Computed values

Li5AgO2S (P4/mmm), -0.75% uniaxial strain along [100] | DFT-PBEsol (remark: doubtful) | average electron effective mass 0.76 m₀
Sn4S5SeTe2 (Cm) | PET-OMAD-S (machine-learned potential) | isotropic shear modulus μ (Hill approximation) 18.99 GPa | polycrystalline Young's modulus (Hill) 48.10 GPa
BiPbAsI2 (P-6m2) | optB88-vdW (remark: without LO-TO splitting) | top zone-centre optical mode 170 1/cm
PtPdNi2Si4 (Pm), biaxial ε_∥ = -2.4%, (010) plane | PET-OMat-S (machine-learned potential) | strain energy 7.695 meV atom⁻¹ | mean in-plane stress (negative in compression) -3.742 GPa
SrMn4O8 (R-3m) | DFT-PBEsol | density 4.466 g/cm³ | average distance from each atom to its closest neighbor 1.960 Å | a-axis lattice constant 5.620 Å | length of lattice vector c 17.75 Å | average of the 6 shortest interatomic distances from the Sr site 2.516 Å
TiAu2 (I4/mmm) | DFT-PBEsol | density 14.89 g/cm³ | average distance from each atom to its closest neighbor 2.788 Å | a-axis lattice constant 3.413 Å | length of lattice vector c 8.457 Å | average of the 10 shortest interatomic distances from the Ti site 2.797 Å; vs expt.: a = 3.43, c = 8.538 Å (diffraction)
zinc-blende GaSb (F-43m) | SevenNet-l3i5 (machine-learned potential) | atomic volume 29.3 Å3/atom
CuInI3Br (Cm) | DFT (LDA) | formation energy -0.75 eV/atom
FeNi2 (I4/mmm) | DFT-PBEsol | a-axis lattice constant 2.471 Å | length of lattice vector c 10.44 Å | density 9.027 g/cm³ | average distance from each atom to its closest neighbor 2.463 Å; vs expt.: FeNi2 (awaruite, Pm-3m): density 8.1 g/cm³ (natural mineral, specific gravity, minor Co, S and SiO2)
In2SeS (P-3m1) | MACE-MPA-0+D3(BJ) (machine-learned potential) | atomic volume 28.8 Å3/atom
tungsten phosphide (WP) (P63/mmc), pressure 2.5 GPa, wurtzite (B4) input structure | LDA (VWN) (remark: doubtful: it includes the strain energy of another functional's geometry) | enthalpy difference with respect to the WC-type structure 809.9 meV atom⁻¹
BiSbSeTe2 (Pm), [010], [100] shear strain component = +3% | PBE+D3(BJ) | average distance from each atom to its closest neighbor 2.955 Å | minimum first-shell distance around Te 2.960 Å | maximum distance from Te to its first-shell neighbors 3.154 Å
Pb3ZrHf2O9 (P4/mmm), external pressure of 2.5 GPa | DFT (LDA) | a-axis lattice constant 4.072 Å | length of lattice vector c 12.22 Å | density 9.948 g/cm³ | average distance from each atom to its closest neighbor 2.200 Å | minimum first-shell distance around Zr 2.036 Å | maximum distance from Zr to its first-shell neighbors 2.055 Å
Sc2PbTe4 (Pnma) | DFT-PBE | m_h* (harmonic average over directions) 0.363 m₀
Cs5RbBr6 (P2/m) | hybrid DFT (HSE06) | calculated E_g (direct) 5.394 eV
Hf4S7Se (R3m) | DFT-PBE | bulk modulus K 42 GPa
W4SSe7 (P3m1), biaxial ε_∥ = +2%, (0001) plane | GFN1-xTB (tight binding) | strain energy 9.319 meV atom⁻¹ | mean in-plane stress (negative in compression) 3.862 GPa
TaW3S4Se4 (P3m1) | DFT (LDA) (remark: doubtful) | DOS within ~0.4 eV of E_F 0.197 states/eV per atom
GeInSbS4 (I-4m2) | SevenNet-l3i5 (machine-learned potential) | formation energy -0.25 eV/atom
cubic Laves phase ZrNi2, external pressure of 6 GPa | EAM (force field) | atomic volume 12.9 Å3/atom; vs expt.: ZrNi2 (Fd-3m) at ambient pressure: volume 13.78 Å³/atom (diffraction)
InSc2N3 (P-3m1) | DFT-PBE | formation energy -1.15 eV/atom
high quartz (silica), biaxial ε_∥ = +4.5%, (0001) plane | DFT-PBE | average electron effective mass 0.51 m₀; vs expt.: SiO2 (amorphous): electron mass 0.5 m_e (film, tunnelling effective mass, thermally grown thin oxide, Fowler-Nordheim tunnelling)
rock-salt lanthanum antimonide (Fm-3m) | PET-OMat-S (machine-learned potential) (remark: without LO-TO splitting) | top zone-centre optical mode 108 1/cm
Si (C2/m) | PET-OMat-S (machine-learned potential) | atomic volume 21.2 Å3/atom; vs expt.: Si (Fd-3m): volume 20.02 Å³/atom (298 K, diffraction)
BaZrAl4Ge4 (P2/m) | DFT (r2SCAN) | calculated band gap E_g 0.00 eV
yttrium oxide (Y2O3) (P21/m), biaxial ε_∥ = -0.75%, (010) plane | MACE-MPA-0 (machine-learned potential) | strain energy 1.614 meV atom⁻¹ | mean in-plane stress (negative in compression) -2.468 GPa
SnSiGe2 (P63mc), +1.6% biaxial strain in the (0001) plane, other dimensions held | DFT-PBEsol | average distance from each atom to its closest neighbor 2.501 Å | minimum first-shell distance around Ge 2.441 Å | maximum distance from Ge to its first-shell neighbors 2.651 Å
aluminum phosphide (AlP) (R-3m) | DFT-PBE | atomic volume 21.5 Å3/atom
Al3As2P (Cmc21) | DFT-PBEsol | density 3.284 g/cm³ | average distance from each atom to its closest neighbor 2.399 Å | a-axis lattice constant 11.88 Å | b-axis length 6.856 Å | length of lattice vector c 6.502 Å | average of the 4 shortest interatomic distances from the As site 2.457 Å
TaW4 (C2/m), biaxial ε_∥ = +1.2%, (001) plane | DFT-PBEsol | maximum distance from Ta to its first-shell neighbors 2.792 Å | perpendicular strain ε_⊥ along the (001) normal -1.031 %
Li6SiWO8 (P-42m) | PET-OMAD-S (machine-learned potential) | atomic volume 17.6 Å3/atom
InGa4P4Sb (R3m), [0001] axis strained by +1%, remaining dimensions unchanged | DFT (r2SCAN) | strain energy 1.068 meV atom⁻¹ | tension-positive uniaxial stress 1.557 GPa